formula; symmetry; system; method; remark; result; measured
HfZrS₂Se₂; -; sheet; PBE; -; electron affinity 5.2 eV; -
LaScTa2O8; I-4; -; rSCAN; -; ΔHf -3.4 eV per atom; -
BaSrTiSnO6; Pmmm; -; PBE; -; ΔHf -2.6 eV per atom; -
Mo2PAs3; Cm; -; PBEsol; -; "a 8.907 Å; b-axis length 3.247 Å; c-axis lattice parameter 7.628 Å; β (conventional cell) 119.7 deg"; -
(100)-oriented InCu₃O₂ surface; P2; 4.6 Å film; PBE; -; "mean nearest-neighbour distance 1.931 Å; slab thickness d between the centres of the outermost atoms 3.003 Å; minimum nearest-neighbour distance 1.839 Å"; -
(0001)-oriented AgCu₃O₂ surface; R3̄m; 6.1 Å film; MACE-MPA-0 (machine-learned potential); -; specific surface energy 0.3 J m⁻²; -
BeSe; P6₃mc; neutral beryllium interstitial, under -3% of biaxial strain in the (0001) plane, 36-atom cell; PBEsol; -; largest displacement magnitude among host-lattice atoms 0.515 Å; -
VW2CN2; Amm2; -; PBEsol; -; ΔHf -0.6 eV per atom; -
Na4SiGeO6; Cm; neutral Na vacancy (site 2 of 4), 24-atom cell; SCAN; -; "M_tot per cell 1 Bohr magnetons; largest single-site spin moment (m_max) 0.180 Bohr magnetons"; -
CuAlTe₂; R3m; neutral lithium interstitial, 28-atom cell, from the pure elements; PBEsol; -; energy of formation -0.5 eV; -
MoRuN2; Pnnm; -; PBE; -; ΔHf 0.1 eV per atom; -
FeCr₂S₄; Fd3̄m; -; vdW-DF; -; "near-Fermi-level density of states (DOS, window half-width ≈ 0.4 eV) 0.442 states/eV per atom; DOS spin polarization near EF 81.13 %; largest single-site spin moment (m_max) 2.899 Bohr magnetons"; ordered moment = 4.2 μB (powder, for Fe, neutron diffraction)
(010)-oriented ordered In₀.₅Ga₀.₅Sb surface; Cm; 11.4 Å film; PET-OMat-S (machine-learned potential); -; specific surface energy 0.2 J m⁻²; -
PbGe₂Si₃C₆; P31m; -; LAK; doubtful: it includes the strain energy of another functional's geometry; ΔHf 0.3 eV per atom; -
Si₂CGe; P3m1; neutral fluorine interstitial, 36-atom cell, from the pure elements; LDA; doubtful: it includes the strain energy of another functional's geometry; energy of formation -3.1 eV; -
HfZr₃Se₂S₆; C2; -; r²SCAN; -; ΔHf -1.6 eV per atom; -
fluorite-type PtAl₂; -; neutral oxygen interstitial, 24-atom cell, Pt-rich; PBE; doubtful: it includes the strain energy of another functional's geometry; energy of formation -1.1 eV; -
(010)-oriented AuAlC₂N₄ surface; C2/m; 6.3 Å film; PBE; -; ionisation energy 6.1 eV; -
(112̄0)-oriented In₂AlNSb₂ surface; P3m1; 4.1 Å film; optB88-vdW; -; electron affinity 3.6 eV; -
(110)-oriented WGeSi surface; I4mm; 11.5 Å film; PBEsol; -; work function 4.4 eV; -
(112̄0)-oriented Na₂TaNbO₆ surface; R3̄; 8.3 Å film; PBE; -; electron affinity 3.9 eV; -
α-Pb₃V₂O₈; -; indium incorporated on the lead sublattice (8-fold site), 1 in 6; HSE06; doubtful; "M_tot per cell 0.000 Bohr magnetons; largest single-site spin moment (m_max) 0.000 Bohr magnetons"; -
GeO₂; I4₁/amd; -; PBEsol; -; volume 11 A^3/atom; GeO2 (P42/mnm): volume = 9.20 Å³/atom (diffraction)
ordered Si₀.₅Ge₀.₂₅Sn₀.₂₅; Cm; -; r²SCAN; -; volume 24 A^3/atom; -